Fe2ScIn3S8 (R-3m, no. 166), biaxially strained by +1.5% in the (0001) plane by RPBE -> net magnetic moment 0.57 μB/atom
TaSbSe5 (I4mm) by DFT-PBEsol -> density 3.703 g/cm³, mean distance to the nearest neighbour 2.486 Å, lattice constant a 6.497 Å, lattice constant c 14.82 Å, mean distance from the Se site to its 2 nearest neighbours 2.625 Å
NaMnVF6 (P42nm, no. 102) by DFT-r2SCAN -> lattice constant a 4.847 Å, lattice constant c 9.708 Å, density 3.536 g/cm³, mean distance to the nearest neighbour 1.992 Å, shortest distance from F to its first shell of neighbours 1.933 Å, longest distance from F to its first shell of neighbours 2.495 Å
ordered Ge0.375Si0.625 (Pmm2, no. 25), biaxially strained by +3% in the (001) plane by GFN1-xTB (tight binding) (remark: without LO-TO splitting) -> highest zone-center phonon frequency 406 cm-1
Y2ScAsN4 (Pmm2), at 8 GPa by PET-MAD-S 1.6 (machine-learned potential) -> volume 12.8 Å³/atom
Zr3N2O3 (Cmc21, no. 36) by DFT-PBEsol -> lattice constant a 3.952 Å, lattice constant b 10.69 Å, lattice constant c 10.72 Å, density 5.128 g/cm³, mean distance to the nearest neighbour 2.071 Å, shortest distance from Zr to its first shell of neighbours 2.044 Å
wurtzite Si0.5Ge0.5 by WC (remark: doubtful: it includes the strain energy of another functional's geometry) -> energy relative to the Pmm2 structure 20.82 meV/atom
SnBi2Te4 (R-3m, no. 166) by rev-vdW-DF2 -> density 7.285 g/cm³, mean distance to the nearest neighbour 3.124 Å, lattice constant a 4.444 Å, lattice constant c 41.85 Å, mean distance from the Bi site to its 6 nearest neighbours 3.185 Å; vs observed: density 7.49 g/cm³ (trigonal, calculated from lattice parameters), a = 4.395 Å (trigonal)
AlBNP (P3m1), -1% biaxial strain in the (0001) plane by DFT-PBEsol (remark: without LO-TO splitting) -> highest zone-center phonon frequency 862 cm-1
CdGeAs2 (Amm2), -1% biaxial strain in the (001) plane by SevenNet-0 (machine-learned potential) -> volume 26.7 Å³/atom
HfTe2 (P-3m1, no. 164), -4.5% uniaxial deformation along [1-100], cell otherwise fixed by r2SCAN+rVV10 -> density of states within about 0.2 eV of the Fermi level 0.210 states/eV per atom, mean Fermi velocity 4.882 10⁵ m/s, energy relative to the unstrained cell 17.92 meV/atom, uniaxial stress, positive in tension -4.101 GPa
ordered Ba0.5Sr0.5MnO3 (P-6m2, no. 187), AFM, alternating (0001) planes by DFT-PBEsol -> lattice constant a 5.562 Å, lattice constant c 4.726 Å, density 5.651 g/cm³, mean distance to the nearest neighbour 2.067 Å
TaNb2C3 (Immm, no. 71), fixed TaNb2N3 cell by DFT-PBEsol -> calculated band gap 0.00 eV
A15 Nb3Pb (Pm-3n, no. 223) by DFT-r2SCAN -> volume 19.1 Å³/atom; vs observed: volume 18.96 Å³/atom (diffraction)
ordered SnS0.5Se0.5 (R-3m, no. 166) by rev-vdW-DF2 -> volume 27.0 Å³/atom
Al6N5P (Cm, no. 8) by MACE-MPA-0 (machine-learned potential) -> shear modulus (Hill average) 79.34 GPa, Young's modulus (Hill average) 204.0 GPa
In3Al3N5P (P3m1, no. 156), fixed Ga3Al3N5P cell by rev-vdW-DF2 -> density of states within about 0.4 eV of the Fermi level 0.093 states/eV per atom
PdTaNbTe6, two-dimensional crystal by SevenNet-l3i5 (machine-learned potential) -> formation energy -0.41 eV/atom
ordered CdS0.8Te0.2 (R3m, no. 160) by vdW-DF-cx -> volume 26.8 Å³/atom
Bi2Se3, two-dimensional crystal by PBE+D3(BJ) -> ionization energy 5.92 eV
NbSe2, two-dimensional crystal, ε_biax = -0.75% in plane by GFN1-xTB (tight binding) (remark: without LO-TO splitting) -> highest zone-center phonon frequency 273 cm-1
cubic BaSi2 (P4132, no. 213) by PET-OMAD-S (machine-learned potential) -> bulk modulus 51 GPa; vs observed: BaSi2 (Pnma): bulk modulus 27.9 GPa
ordered Cs0.25K0.75HgSb (P2/m, no. 10), uniaxially strained by +4.5% along [100] by DFT-PBE -> calculated band gap 0.00 eV
Ba3TaRu2O9 (P4/mmm, no. 123) by DFT-PBE (remark: not the ground state) -> formation energy -2.20 eV/atom